DFT results

r2SCAN0 gives rutile IrO<sub>2</sub> a spin magnetic moment of Ir of 0.46 Bohr magnetons. r2SCAN+D4 predicts that post-perovskite CaIrO<sub>3</sub> has a spin magnetic moment of Ir of 0.41 Bohr magnetons. r2SCAN+rVV10 gives cubic HoIr [Pm-3m] (remark: 4f moments left out) a spin magnetic moment of Ir of 0.18 Bohr magnetons. r2SCAN+D3 gives B2 YIr a spin magnetic moment of Ir of 0.20 Bohr magnetons. r2SCAN+D4 gives cubic ZrIr [Pm-3m] a spin magnetic moment of Ir of 0.00 Bohr magnetons. PBE0 gives α-Li2IrO3 [C2/m] a spin magnetic moment of Ir of 0.52 Bohr magnetons. Experiment gives it an ordered moment of 0.4 μB (for Ir, 5.9 K, neutron powder diffraction). optB88-vdW gives cubic BaIrO<sub>3</sub> [Pm-3m] a spin magnetic moment of Ir of 0.00 Bohr magnetons. revPBE+D3 gives B2 LuIr [Pm-3m] a spin magnetic moment of Ir of 0.00 Bohr magnetons. DFT (LDA) gives alpha-Na<sub>2</sub>IrO<sub>3</sub> a spin magnetic moment of Ir of 0.43 Bohr magnetons. In experiments on Na2IrO3 (C2/m), the ordered moment is 0.22 μB (for Ir, zigzag order, neutron diffraction).